DFT results

monoclinic Cd3In3P3Se2S [Cm, monoclinic], at 1 GPa
functional: r²SCAN
theoretical Eg: 1.1 eV

ReInAl2 [I4/mmm], on the lattice of MnInAl2
functional: r2SCAN-L
theoretical Eg: 0.0 eV

Ge2C3 [R3m]
functional: HSE
theoretical Eg: 0.6 eV

cubic Ra2ZnWO6 (radium zinc tungsten oxide) [Fm-3m, cubic]
functional: GGA-PBEsol
theoretical Eg: 3.0 eV

Si3Ge5 [Amm2]
functional: HSE
theoretical Eg: 0.8 eV

ZnV2O6 [C2]
functional: HSE
theoretical Eg: 4.2 eV
lab value: ZnV2O6 (C2/m): band gap 2.09 eV (powder, diffuse reflectance)

monoclinic NiP2, +3% biaxial strain in the (010) plane
functional: M06-SX
remark: doubtful: the k-points may have missed a band edge, or a crossing of bands
theoretical Eg: 1.3 eV
lab value: unstrained NiP2 (C2/c): optical gap 0.73 eV (300 K, direct)

tetragonal NaAgCdGeSe4 [I-4, tetragonal]
functional: DD-RSH-CAM
theoretical Eg: 2.3 eV